Formula & Space group & Case & Method & Remark & Volume [Å³ per atom] & lab value \\
\hline
NbO2 & C2/m & under uniaxial strain of -3% in the [001] direction & PET-OMAD-S (machine-learned potential) & doubtful: it relaxed to a cell whose proportions differ from the given one's by over 8% & 12.9 & unstrained NbO2 (I41/a): volume 11.71 Å³/atom (diffraction) \\
HfZrI4Cl4 & P2 & - & DFT (LDA) & - & 29.7 & - \\
CsRbSr2Cl6 & Amm2 & (001)-plane biaxial strain: -1% & PET-OMAD-S+D3(BJ) (machine-learned potential) & - & 30.4 & - \\
YSc2In2N5 & R3m & (0001)-plane biaxial strain: -1% & DFT-PBEsol & - & 12.2 & - \\
PtZnSeTe & P4/mmm & under uniaxial strain of +2.4% in the [110] direction & DFT-r2SCAN & - & 20.6 & - \\
ZrVMnOs & F-43m & - & DFT-PBE & - & 14.9 & - \\
Ni2GeSi & Pmc21 & - & DFT-r2SCAN & - & 12.6 & - \\
2H-CuInO2 & P63/mmc & -3% biaxial strain in the (0001) plane & PBE+D3(BJ) & - & 13.5 & unstrained CuInO2 (R-3m): volume 13.60 Å³/atom (diffraction) \\
TiCo & P-6m2 & - & MACE-MPA-0 (machine-learned potential) & - & 13.6 & - \\
Dy3Ni4P4 & Pmmm & - & DFT-PBE & - & 15.5 & - \\
InCrV2O8 & C2/m & (001)-plane biaxial strain: -2% & DFT-PBEsol & - & 12.1 & - \\
hcp Rh & P63/mmc & - & DFT-PBE & - & 14.1 & Rh (Fm-3m): volume 13.75 Å³/atom (diffraction) \\
In2PAs & R3m & - & SevenNet-l3i5 (machine-learned potential) & - & 28.0 & - \\
Zr3Sn3N8 & R-3m & - & DFT-PBEsol & - & 13.4 & - \\
Mg3Zn2O5 & I4/mmm & at 10 GPa & rigid-ion Morse (force field) & - & 8.9 & - \\
Al4PAs2Sb & Pm & under uniaxial strain of +0.8% in the [001] direction & DFT (LDA) & - & 23.2 & - \\